Calculated properties

## galena (PbS), Co in an interstitial position (Co_i)
the study of a defect (r²SCAN+rVV10, against HSE06's band edges) results
ΔH_f of the defect at E_F = E_VBM + E_g/2 in its most favorable growth limit: 1.48 eV
interstitial formation energy at mid-gap (elemental reference): 1.48 eV

## monoclinic CeI2Te2 (C2/m)
r²SCAN+rVV10 results
shear modulus of elasticity: 7 GPa
elastic modulus: 16 GPa

## SrNi2Cd (Pmma)
r2SCAN results
bulk modulus K: 57 GPa

## rhombohedral Pd2Y3 (R-3), (10-11) slab
r2SCAN results
E_surf: 1.04 J/m^2

## tetragonal In31MoO32 (I4mm)
r2SCAN results
shear modulus of elasticity: 27 GPa
elastic modulus: 74 GPa

## MnGa2S4 (I-4)
HSE06 results
computed bandgap: 3.52 eV
lab value: band gap 3.75 eV (single crystal, along c, spectroscopic ellipsometry)

## Sc4Ni2In5 (Pbam)
r2SCAN results
shear modulus of elasticity: 34 GPa
elastic modulus: 90 GPa

## tetragonal Ag2Cs3F6 (I4/mmm)
r²SCAN+rVV10 results
shear modulus of elasticity: 16 GPa
elastic modulus: 43 GPa

## NaAgBi (P-6m2)
r2SCAN results
bulk modulus K: 40 GPa

## monoclinic As2NiO7Zn (P2_1/c)
r²SCAN+U results
volume per atom: 12.1 A^3/atom

## monoclinic CN2Sc6 (C2/m), O in an interstitial position (O_i)
r2SCAN results
binding energy (BE) of one additional O atom: 6.83 eV
relaxation volume of one O interstitial: -6.3 Å3
M_tot(host cell + one O atom) − M_tot(host cell): 0.00 Bohr magnetons

## tetragonal Fe4Ga (I4/m), (1 2 1) slab
the study of adsorption in BEEF-vdW (on RPBE's structures) results
BEEF-vdW ensemble uncertainty in the H adsorption energy: 0.07 eV
BEEF-vdW ensemble uncertainty in the N adsorption energy: 0.29 eV
σ_BEEF-vdW(ΔE_ads(H) − ΔE_ads(N)): 0.24 eV

## scheelite-type LuO4V (I4_1/a)
DD-r²SCANH with spin-orbit coupling results
computed bandgap: 4.81 eV
lab value: LuO4V (I41/amd): optical gap 3.76 eV (at an unstated temperature, by optical absorption, on a single crystal)

## monoclinic FeLu8O32Y7 (Cm), (0 1 0) slab
r2SCAN results
E_surf: 1.31 J/m^2

## hexagonal HgRb6Se4 (P6_3mc)
r²SCAN+rVV10 results
magnetic moment: 0.00 μB per atom

## hexagonal AlCePd (P-62m)
r2SCAN results
remark: the magnetic order is undecided
magnetic moment: 0.35 μB per atom